Formula & Symmetry & Functional & Result & observed \\
\hline
lithium metaborate & P2₁/c, no. 14 & PBE+D3 & lattice constant a 5.838 Å; lattice constant b 4.374 Å; lattice constant c 6.374 Å; cell angle β 115.37 degrees & a = 5.853, b = 4.346 Å (monoclinic, infinite BO2 chains, single crystal, P2_1/c setting, single-crystal XRD, on the paper's own axes) \\
rock salt zirconium carbide & Fm-3m, no. 225 & HSEsol & lattice constant a 4.666 Å & a = 4.695 Å (NaCl (B1) type) \\
CsTmZnTe3 & Cmcm & AM05 & lattice constant a 4.334 Å; lattice constant b 17.194 Å; lattice constant c 11.450 Å & a = 4.347, b = 16.712, c = 11.516 Å (153 K, diffraction, on the paper's own axes) \\
AlVTe2O8 & P21/c & optB88-vdW & lattice constant a 7.939 Å; lattice constant b 4.842 Å; lattice constant c 17.683 Å; cell angle β 113.21 degrees & a = 7.935 Å (298 K, X-ray diffraction, on the paper's own axes) \\